Simulation summary

r2SCAN gives HfMg2O8SnZn2 (C2/m) a ⟨dNN⟩ (Hf site, 6-fold coordination) of 2.085 Å.
r2SCAN predicts that B2C2Cd (Pnnm) has a cell volume per atom of 10.9 A^3/atom.
HISS predicts that La2PtSe (R-3m) has a B0 of 69 GPa.
PET-OMat-S+D3(BJ) (machine-learned potential) predicts that HgMg7O8 (R-3m) (remark: without LO-TO splitting) has a highest optical phonon frequency at Γ of 652 cm⁻¹.
PBEsol gives AlGa2Zr (I-4m2) a C13 of 47.99 GPa, a C33 of 210.3 GPa, a C44 of 86.14 GPa, a polarization-averaged intraband plasma energy of 4.885 eV, an in-plane Drude plasma frequency of 5.050 eV and an ωp ∥ c of 4.536 eV.
Experimentally, InNaTe2 (I4/mcm) has a volume of 31.53 Å³/atom (diffraction). PET-OMat-S (machine-learned potential) predicts that InNaTe2 (P-3m1) has a cell volume per atom of 31.2 A^3/atom.
HSE06 predicts that Co6Cu3Nb2Ta (Immm) has a calculated E_gap of 0.00 eV.
Experiment gives Ag2PbO2 (C2/c) b = 8.704 Å (crystal structure refinement, on the paper's own axes). r2SCAN gives Ag2PbO2 (C2/c) (+1.2% biaxial strain in the (010) plane) an a-axis lattice constant of 8.772 Å, a cell length b of 8.751 Å, a lattice parameter c of 6.158 Å, a mass density of 8.496 g cm⁻³, an avg. NN distance rNN of 2.129 Å and a distance from silver to the closest atom in its first coordination shell of 2.099 Å.
r2SCAN0 predicts that As3In4P (Pm) has a calculated E_gap of 1.50 eV.
PET-OMAD-S (machine-learned potential) gives CaMg7 (P-6m2) a S-wave velocity of the polycrystalline material of 2.814 km/s and a Debye temperature (elastic) of 322.6 K.
r2SCAN predicts that LaMgY (Cmcm) has a ρ(300 K) of 97.9 micro-ohm cm.
rSCAN predicts that Cu2S3Sn (Imm2) ((001) biaxial strain, ε = +2%) has an average DOS within approximately ±0.2 eV of the Fermi level of 0.052 states/eV per atom.